Calculated properties

r2SCAN meta-GGA gives HfZr2Mn8Al in P3m1, #156 a 5d-projected electron count per Hf site in the occupied bands of 3.2, a band center ε_5d − E_F of occupied Hf states of -2.06 eV, a 4d-projected electron count per Zr site in the occupied bands of 3.3, a band center ε_4d − E_F of occupied Zr states of -1.77 eV, a 3d-projected electron count per Mn site in the occupied bands of 5.7 and a band center ε_3d − E_F of occupied Mn states of -2.74 eV.
r2SCAN meta-GGA predicts that NiPt in Pmmm, #47 has a volume magnetization μ_0M of 0.54 T and a spin polarization at E_F of -61 %. In experiments on Ni0.5Pt0.5 (alloy, Fm-3m), the saturation moment per atom is 0.22 μB (average moment per atom).
r2SCAN+rVV10 predicts that OsCl6 in P-31m, #162 has a magnetization M of 0.29 μB per atom.
r2SCAN meta-GGA predicts that Ag2Zn2Al3 in P21/c, #14 has a ħω_p (intraband, unscreened) of 5.42 eV, a lowest principal unscreened plasma frequency of 4.98 eV, a lowest plasmon frequency of 12.55 eV, a plasmonic quality factor −ε_1/ε_2 at 633 nm of 0.93, a solar absorptance α_s (opaque) of 22 % and a daylight transmission at 10 nm thickness of 13 %.